Experimentally, InOF (Fddd) has a volume of 12.48 Å³/atom (diffraction). indium oxyfluoride (No. 70) was studied in r2SCAN meta-GGA, where its volume equals 12.6 Å³/atom.
a (100)-oriented σ-Nb₂Pt surface was studied in r2SCAN meta-GGA, where its work function equals 4.46 eV.
Within the study of adsorption in HSE06 (starting from r2SCAN's structures), a (010)-oriented Ti₂Nb₃B₆ surface (No. 65) is found to have an adsorption energy of H by HSE06 of -1.15 eV.
Within r2SCAN+rVV10, ZnHfCl6 (P-31c) is found to have a shear modulus of 10 GPa and a Young's modulus of 26 GPa.
Within r2SCAN+rVV10, InSb3Se6 (P21/m) is found to have a shear modulus of 17 GPa and a Young's modulus of 42 GPa.
LiIr (Pmmn) was studied in r2SCAN meta-GGA, where its net moment equals 0.00 μB/atom.
PbMg₁₅Ge₈Si₈N₃₂ (No. 1) was studied in r2SCANh, where its volume equals 11.2 Å³/atom.
Ba₂Mg₂Al₁₅ (No. 166) was studied in r2SCAN meta-GGA, where its energy of formation equals -0.12 eV/atom.
Within the study of adsorption in HSE06+D4 (starting from r2SCAN's structures), a (100)-oriented BaIr₂Sb₂ surface (No. 11) is found to have an adsorption energy of O by HSE06+D4 of 0.17 eV, an adsorption energy of C by HSE06+D4 of 2.61 eV and an adsorption energy of C less that of O by HSE06+D4 of 2.45 eV.
Within r2SCAN meta-GGA, a (041)-oriented Sr₇In₃N₂ surface (No. 65) is found to have a surface energy of 0.60 J/m2.
Within r2SCAN, against HSE06's band edges, a Ga-on-Sn substitution in rutile tin dioxide (No. 136) is found to have a defect's deepest level, from the nearer band edge of 0.95 eV and a dopant acceptor level above the valence-band top of 0.95 eV.
Within the study of doping limits (r2SCAN+rVV10, against HSE06's band edges), TiSn₂O₆ (No. 136) is found to have a n-type doping limit below the conduction-band bottom of -0.59 eV and a p-type doping limit above the valence-band top of 0.97 eV.
Pb₃Mo₁₅Se₁₉ (No. 11) was studied in r2SCAN meta-GGA, where its volume equals 23.1 Å³/atom.
Ti₄CN₃ (No. 221) was studied in DFT-LDA, where its bulk modulus equals 313 GPa.
Within r2SCAN meta-GGA, a neutral vacant O site in Ca₃IrO₆ (No. 148) is found to have a change of the net moment by a vacancy of 0.14 μB.
Within r2SCAN meta-GGA, AgIn₂AsS₂ (No. 119) is found to have a shear modulus of 19 GPa and a Young's modulus of 51 GPa.
a (130)-oriented Au₂Ga surface (No. 36) was studied in r2SCAN meta-GGA, where its work function equals 4.63 eV.
Sr₈Mn₂FeN₈ (No. 12) was studied in r2SCAN meta-GGA (remark: the magnetic order is undecided), where its net moment equals 0.00 μB/atom.
When Ba3In2O6 (I4/mmm) is measured, the band gap is 2.8 eV (tetragonal, powder). Within G0W0 with spin-orbit coupling, Ba₃In₂O₆ (No. 139) is found to have a theoretical band gap of 2.52 eV.
Experiment gives TaB (Cmcm) a work function of 2.9 eV. a (041)-oriented CrB-type tantalum monoboride surface was studied in r2SCAN+rVV10, where its work function equals 4.73 eV.
Within r2SCAN meta-GGA, strontium digermanide (No. 62) is found to have an energy of formation of -0.56 eV/atom.
a (110)-oriented tetragonal La4310 surface was studied in r2SCAN meta-GGA, where its work function equals 5.06 eV.
LuHfIr₂ (No. 123) was studied in r2SCAN meta-GGA, where its root-mean-square Fermi velocity equals 6.03 10⁵ m/s, its plasma frequency along a equals 3.42 eV, its plasma frequency along b equals 3.42 eV and its plasma frequency along c equals 6.96 eV.
Within HSE06 with spin-orbit coupling, Li₂Sn₂Se₃ (No. 12) is found to have a theoretical band gap of 0.60 eV.